PBE+D3(BJ) predicts that Hg3S2Te in C2 (13% unlike-species pairs, P1 ordering) (remark: doubtful) has a formation enthalpy of -0.15 eV/atom. As measured, MoN (B1, Fm-3m) has a = 4.24 Å (film, after annealing at 6 GPa and 1200 C, minority phase, X-ray diffraction). As measured, MoN (hexagonal) has a density of 9.2 g/cm³ (298 K). PBEsol gives rock-salt molybdenum mononitride a mass per unit volume of 9.217 g/cm3, a mean nearest-neighbour distance of 2.148 angstrom, a unit cell dimension a of 4.295 angstrom and a shortest distance between molybdenum and a neighbouring atom of 2.148 angstrom. PBEsol predicts that NaLi3H4 in Pmmm (+0.75% biaxial strain in the (100) plane) has an electron band mass of 0.36 mₑ. PET-OMat-S (machine-learned potential) predicts that Na2NdBiSb in P4/nmm has a frequency of the lowest Γ-point optical mode (negative values denote imaginary frequencies) of -32.47 cm^-1. PBEsol gives K2SeBr6 in Fm-3m (+1% biaxial strain in the (001) plane, other dimensions held) an electron band mass of 0.32 mₑ. PBEsol predicts that NbWO4 in P-3m1 (remark: doubtful) has a DOS within ~0.4 eV of EF of 0.310 states/eV per atom. PET-OMat-S (machine-learned potential) predicts that VW2MoSi8 in P4/mmm has a cell volume per atom of 13.5 Å³/atom. PBEsol gives MgHfTiO5 in Amm2 (-3.6% axial strain in the [001] direction) (remark: doubtful) an electron band mass of 3.66 mₑ. r2SCAN+rVV10 gives pyrite-type palladium diselenide (initial structure: pyrite) a compression modulus of 98 GPa. PBE gives ZnSnCTe in I212121 a cell volume per atom of 22.4 Å³/atom. PBE gives CoPt3GeSi3 in Pm a ⟨d⟩ from the Co site to its 10 NNs of 2.605 angstrom. When NaBiO2 (C2/c) is measured, the volume is 15.60 Å³/atom (diffraction). PBE predicts that NaBiO2 in R-3m has a cell volume per atom of 19.5 Å³/atom.